Calculated properties

When half-Heusler ZrCoSb [F$\bar{4}$3m] is calculated with PBE+U, the calculated VBM–CBM gap is 1.10 eV.

Measurements on K3SmGa3B12S12I (P6322) find an optical gap of 2.35 eV (diffuse reflectance). When K$_{3}$SmGa$_{3}$B$_{12}$S$_{12}$I [P6$_{3}$22] is calculated with r²SCAN+D4 (remark: 4f levels left out), the calculated VBM–CBM gap is 2.79 eV.

When rhombohedral CsGeBr$_{3}$ [R3m] (on the r2SCAN+rVV10 structure) is calculated with evGW0, the calculated VBM–CBM gap is 2.33 eV.

As measured, BiCuOSe (P4/nmm) has a band gap of 0.82 eV (powder, infrared diffuse reflectance). We ran CAM-B3LYP on BiCuOSe [P4/nmm] (on the r2SCAN structure) and found that its calculated VBM–CBM gap is 3.54 eV.

Experimentally, OsSi (P213) has a band gap of 0.34 eV (direct). When B20 OsSi is calculated with HSE06, corrected for spin-orbit coupling, the calculated VBM–CBM gap is 0.77 eV.

We ran LC-ωPBE on scheelite SrWO4 [I41/a] (on the r2SCAN structure) and found that its calculated VBM–CBM gap is 11.76 eV.

Measurements on Sm2Mn3Sb4S12 (C2/m) find an optical gap of 1.5 eV. When Sm$_{2}$Mn$_{3}$Sb$_{4}$S$_{12}$ [C2/m] is calculated with r²SCAN0 (remark: 4f levels left out), the calculated VBM–CBM gap is 2.72 eV.

Experimentally, CoSb2O6 (P42/mnm) has an optical gap of 1.82 eV (powder, UV-visible spectroscopy). We ran HSE06+D3 on CoSb$_{2}$O$_{6}$ [P4$_{2}$/mnm] (remark: D3 may have made this false) and found that its calculated VBM–CBM gap is 2.10 eV.

When huebnerite MnWO4 (geometry optimized at the r²SCAN+U level) is calculated with CAM-B3LYP, the calculated VBM–CBM gap is 6.36 eV.

When Hg3AsS4Cl (P63mc) is measured, the optical gap is 2.41 eV (taken as an indirect gap, at room temperature, from a Tauc plot of absorption, on a single crystal). When Hg3AsS4Cl [P63mc] is calculated with HSE06 hybrid DFT, the calculated VBM–CBM gap is 2.43 eV.

When SrSn2Se4 [Fdd2] (on the r2SCAN+rVV10 structure) is calculated with LC-ωPBE (remark: it relaxed far from the starting structure), the calculated VBM–CBM gap is 6.10 eV.

In experiments on Ag5IO6 (R-3c), the band gap is 1.4 eV (optical). When Ag$_{5}$IO$_{6}$ [R$\bar{3}$c] (on the r2SCAN structure) is calculated with LC-ωPBE, the calculated VBM–CBM gap is 6.26 eV.

Experiment gives BaMoO4 (I41/a) an optical gap of 4.3 eV (scheelite, powder, solid-state synthesis at 900 C, crystallite size 154 nm, UV-Vis absorption). When tetragonal BaMoO$_{4}$ (on the r2SCAN structure) is calculated with HSE06 hybrid DFT, the calculated VBM–CBM gap is 5.58 eV.

In experiments on LaScO3 (Pnma), the band gap is 6.0 eV (onset of optical conductivity). We ran HSEsol on orthorhombic perovskite LaScO$_{3}$ and found that its calculated VBM–CBM gap is 5.85 eV.

When BaY$_{2}$ZnO$_{5}$ [Pnma] is calculated with PBE+D3, the calculated VBM–CBM gap is 3.18 eV.

In the lab, Ag2WO4 (Pnn2) shows an optical gap of 3.22 eV (at an unstated temperature, on a commercial sample). When Ag2WO4 [Pnn2] is calculated with MS2, the calculated VBM–CBM gap is 1.75 eV.

When tetragonal PbTiO$_{3}$ [P4mm] is calculated with vdW-DF2 (remark: it relaxed far from the starting structure), the calculated VBM–CBM gap is 2.09 eV.

In experiments on ZnS2 (Pa-3), the band gap is 2.7 eV. When ZnS2 [Pa-3] (on the r2SCAN structure) is calculated with LC-ωPBE, the calculated VBM–CBM gap is 7.39 eV.

When full-Heusler Ru$_{2}$HfSn is calculated with PBE0, the calculated VBM–CBM gap is 0.94 eV.

When Ag2VI3O11 [Pbca] is calculated with HSE06+D3, the calculated VBM–CBM gap is 2.51 eV.

In experiments on Na2Ti3O7 (P21/m), the optical gap is 3.7 eV (pristine, undoped, UV-vis diffuse reflectance). We ran HSE06 hybrid DFT on Na2Ti3O7 [P21/m] and found that its calculated VBM–CBM gap is 4.89 eV.

When BN (F-43m) is measured, the band gap is 6.4 eV (cubic). We ran r²SCAN-L on BN [F-43m] and found that its calculated VBM–CBM gap is 4.76 eV.

Experiment gives SiP (Cmc21) a band gap of 1.71 eV. When orthorhombic SiP [Cmc21] (on the r2SCAN+rVV10 structure) is calculated with PBEsol-1/2, the calculated VBM–CBM gap is 1.80 eV.

Experimentally, SnSe2 (P-3m1) has a band gap of 1.23 eV (piezoreflectance and absorption). When 1T-SnSe2 [P-3m1] is calculated with r²SCAN, corrected for spin-orbit coupling, the calculated VBM–CBM gap is 0.97 eV.

We ran revPBE+D3 on Mg7Si4O14(OH)2 [C2] and found that its calculated VBM–CBM gap is 4.61 eV.

As measured, Ba2YInTe5 (Cmc21) has a band gap of 1.36 eV (powder, diffuse reflectance). We ran revPBE+D3 on Ba$_{2}$YInTe$_{5}$ [Cmc2$_{1}$] and found that its calculated VBM–CBM gap is 0.71 eV.

When NaBaP3O9 [P212121] (on the r2SCAN structure) is calculated with HSE06 hybrid DFT, the calculated VBM–CBM gap is 7.46 eV.

When Rb3Ti3O(PO4)3(P2O7) (Pca21) is measured, the band gap is 3.54 eV (orthorhombic, UV-Vis diffuse reflectance). When Rb$_{3}$Ti$_{3}$O(PO$_{4}$)$_{3}$(P$_{2}$O$_{7}$) [Pca2$_{1}$] is calculated with r²SCAN0, the calculated VBM–CBM gap is 5.53 eV.

As measured, CsBr (Pm-3m) has a band gap of 7.3 eV. We ran r²SCAN+D3 on CsCl-type CsBr [Pm$\bar{3}$m] and found that its calculated VBM–CBM gap is 5.30 eV.

Measurements on BaSnS2 (P21/c) find a band gap of 2.4 eV (monoclinic). We ran QSGW with the vertex on BaSnS$_{2}$ [P2$_{1}$/c] (on the r2SCAN+rVV10 structure) and found that its calculated VBM–CBM gap is 2.91 eV.

When HoNiSb (F-43m) is measured, the band gap is 0.15 eV (thermal activation gap). When half-Heusler HoNiSb (on the r2SCAN structure) is calculated with HLE17 (remark: 4f levels left out), the calculated VBM–CBM gap is 0.19 eV.

Measurements on Li2B4O7 (I41cd) find an optical gap of 7.3 eV (absorption edge). We ran DFT (PBE) on Li$_{2}$B$_{4}$O$_{7}$ [I4$_{1}$cd] and found that its calculated VBM–CBM gap is 5.65 eV.